Calculated properties

crystal, symmetry, case, method, computed VBM–CBM gap [eV], expt.
Al2AsSb, P3m1, "(11-20) surface, 6.3 Å film", HSE06@PBE, 1.11, -
Ge3 La1 Nb1, P6₃/mmc, -, r2SCAN, 0.00, -
ordered InSe₀.₅S₀.₅, -, 2D sheet, HSE06, 2.73, -
CdI2-type HfS₂, -, "2D sheet, 4 ML", PBE, 1.17, "bulk HfS2 (1T, CdI2-type, P-3m1): band gap = 1.99 eV (300 K, optical absorption)"
Ba2 O6 Ta1 Y1, Fm-3m, "(110) face, d_slab = 8.9 Å", PBE0@PBE, 4.45, "bulk Ba2 O6 Ta1 Y1 (Fm-3m): band gap = 4.6 eV (powder, diffuse reflectance)"
Al2 Ga1 P3, P3m1, "(11-20) face, d_slab = 5.8 Å", AM05, 0.40, -
ordered AlP₀.₇₅As₀.₂₅, R3m, -, HSE06+D3(BJ), 2.04, -
F2 Sr1, -, "(110)-oriented slab, around 8 angstroms thick, outermost strontium swapped out for barium", PBE, 5.34, -
B2 C2 Y1, P4/mbm, "(101) face, d_slab = 8.8 Å", PBE, 0.00, "bulk B2 C2 Y1 (P4/mbm): band gap = 0 eV (a metal, no gap)"
ordered Sc₀.₅Al₀.₅N, R-3m, "(10-10) face, d_slab = 5.3 Å", HSE06, 1.21, -
Bi3 S2 Sb3 Se1 Te6, -, 2D sheet, HSE06@PBE, 1.23, -
Ti2OS2, P-6m2, "(11-20) surface, 6.7 Å film", PBEsol, 0.00, -